First-principles data

Al₂GaSc₂N₅ (space group C2/m, monoclinic) | DFT-PBE | V/N 10 Å3/atom
ordered As₂S₁.₅Se₁.₅ (space group Cm, monoclinic), -1.5% biaxial strain in the (100) plane | PBE+D3(BJ) | first-shell As bond distance (max.) 2.786 Å | lattice strain Δd/d0 of the (100) planes 1.020 %
rock-salt HfC (space group Fm-3m) | DFT-PBEsol | electronic DOS in a window of about ±0.2 eV centered on the Fermi energy 0.144 states/eV per atom | Voigt–Reuss–Hill shear modulus 191.4 GPa | E_VRH 459.5 GPa | elastic stiffness coefficient c11 553.1 GPa | elastic stiffness coefficient c12 106.7 GPa | elastic stiffness coefficient c44 172.7 GPa; vs measured: shear modulus 195 GPa (room-temperature experiment of Brown et al. 1966), Young's modulus 460 GPa, C11 500 GPa (B1 NaCl, 298 K), C12 114 GPa (B1 NaCl, 298 K), C44 180 GPa (B1 NaCl, 298 K)
Zr₅Hf₂N₇ (space group C2/m, monoclinic) | DFT-PBE | E_form -2.0 eV/atom